Computed values

formula	symmetry	case	method	remark	result	experiment
CoNiO4	#10	2D sheet, 2 layers thick	PBE+D3(BJ)	-	calculated VBM–CBM gap 0.0 eV	-
Mo3CrN4	P-6m2	neutral Cr-on-Mo antisite (site 2 of 2), 32-atom cell	GGA-PBE	doubtful	mean outward relaxation of the nearest neighbours around the defect -0.042 angstrom; maximum host-atom displacement Δr_max 0.055 angstrom	-
Cu2ZrWO6	#148	-	GGA-PBEsol	-	bulk modulus B_0 221 GPa	-
beta-GaS	P63/mmc	neutral Ga-on-S antisite, under +0.8% of biaxial strain in the (0001) plane, 32-atom cell, Ga-rich	PET-OMat-S+D3(BJ) (machine-learned potential)	-	defect formation enthalpy ΔH_f 2.1 eV	-
CeFeCoGe2	#119	(100)-oriented surface, t_film = 4.0 Å	GGA-PBEsol	doubtful	γ_surf 1.5 J m⁻²	-
CsGaS2-mC16	C2/c	(001) surface, 11.0 Å film	r²SCAN	-	ionisation energy 5.5 eV	-
W	Im-3m	-	GGA-PBE	-	atomic volume 16 Å3/atom	volume = 15.85 Å³/atom (diffraction)
BaMnCoAs2	#119	(100)-oriented surface, t_film = 6.0 Å	GGA-PBE	-	average distance from each atom to its closest neighbor 2.547 angstrom; z_max − z_min of the slab's atomic positions 4.602 angstrom; minimum interatomic distance 2.249 angstrom	-
Bi4S3Se3	#12	-	PBE+D3	doubtful: it includes the strain energy of another functional's geometry	E_f -0.4 eV atom⁻¹	-
TiSb2	#140	-	GGA-PBEsol	-	DOS near E_F (about ±0.2 eV) 0.328 states/eV per atom	-
hexagonal-diamond Ge	P63/mmc	(10-10) surface, 13.8 Å film, hydrogen-capped	HSE03	-	calculated minimum direct band gap 1.042 eV	-
Sc3C2F	#164	neutral C vacancy (VC), supercell size: 24 atoms	GGA-PBEsol	-	calculated HOMO-LUMO gap 0.000 eV	-
Y2CO	#166	(10-10)-oriented surface, t_film = 5.0 Å	GGA-PBE	-	DOS near E_F (about ±0.2 eV) 0.359 states/eV per atom	-
Ru2Pt	Immm	-	PET-MAD-S 1.6 (machine-learned potential)	-	E_f 0.0 eV atom⁻¹	-
LiVO2	#123	-	rev-vdW-DF2	-	DOS near E_F (about ±0.4 eV) 0.517 states/eV per atom; largest local spin magnetic moment μ_spin 1.261 Bohr magnetons	-
CdI2-type HfSe2	-	2D sheet, 3 layers thick	LDA	-	EA 5.4 eV	-
HfTaNb2N4	Pmm2	-	LDA	-	DOS near E_F (about ±0.4 eV) 0.300 states/eV per atom	-
CrPtSe4	#164	Sb replacing Se (SbSe) (next to 3 Cr), 1 out of 16	vdW-DF2	doubtful: it includes the strain energy of another functional's geometry	ΔE_sub 1.2 eV	-
InGaSSe	#156	-	PBE+D3(BJ)	-	calculated width of the largest electronic gap close to E_F 0.747 eV; calculated HOMO-LUMO gap 0.747 eV	-
MgZnInAl3O8	#8	-	r²SCAN	doubtful: it includes the strain energy of another functional's geometry	E_f -2.7 eV atom⁻¹	-
WMo3S6Se2	#187	neutral Mo vacancy (VMo) (site 2 of 2), supercell size: 36 atoms	GGA-PBE	doubtful: the moment doesn't fit the electron count, so bands are partly filled on this k-mesh	total spin moment m_s of the cell 0.915 Bohr magnetons; largest local spin magnetic moment μ_spin 0.171 Bohr magnetons	-
CoNiSi4	#166	-	LDA	-	DOS near E_F (about ±0.4 eV) 0.183 states/eV per atom	-
CaZnSi2O6 clinopyroxene	-	-	GGA-PBEsol	-	crystallographic density D_x 3.859 g/cc; average distance from each atom to its closest neighbor 1.735 angstrom; cell parameter a 9.824 angstrom; cell parameter along the b axis 8.928 angstrom; unit-cell edge length c 5.259 angstrom; angle between the a and c axes of the conventional cell 106.0 deg	a = 9.796, b = 8.978, c = 5.251 Å (X-ray diffraction, on the paper's own axes)
RuMnO4	#65	-	GGA-PBEsol	doubtful	DOS near E_F (about ±0.4 eV) 0.506 states/eV per atom; spin polarisation of the electronic states near the Fermi level 10.76 %; largest local spin magnetic moment μ_spin 2.432 Bohr magnetons	-
Mg3Zn2HgO6	C2	N substituting for O (site 2 of 3), 1 in 18	GGA-PBEsol	-	total spin moment m_s of the cell 1 Bohr magnetons; largest local spin magnetic moment μ_spin 0.425 Bohr magnetons	-
MnFe5	#164	-	optB86b-vdW	-	E_f 0.0 eV atom⁻¹	-
Ta3WC4	#221	-	PET-OMAD-S (machine-learned potential)	doubtful: the cell and its end members may not have kept one structure	mixing energy relative to TaC and WC in the Fm-3m structure 4.741 meV/atom	-
BiSbTe3	#10	-	PBE+D3(BJ)	-	atomic volume 32 Å3/atom	-
SnHf3O8	#71	(001)-oriented surface, t_film = 6.8 Å	GGA-PBEsol	-	calculated VBM–CBM gap 3.2 eV	-
L11 NiCu	-	(10-10)-oriented surface, t_film = 5.7 Å	GGA-PBEsol	-	E_vac − E_F 4.9 eV	-
MoSi2C3	#156	neutral C-on-Si antisite defect (CSi) (site 1 of 4), vs. pure elements, 48 atoms/cell	GGA-PBEsol	-	defect formation enthalpy ΔH_f 3.8 eV	-
rock salt CaS	#225	neutral Ca vacancy (VCa), supercell size: 32 atoms	GGA-PBE	doubtful: the moment doesn't fit the electron count, so bands are partly filled on this k-mesh	total spin moment m_s of the cell 1.246 Bohr magnetons; largest local spin magnetic moment μ_spin 0.088 Bohr magnetons	-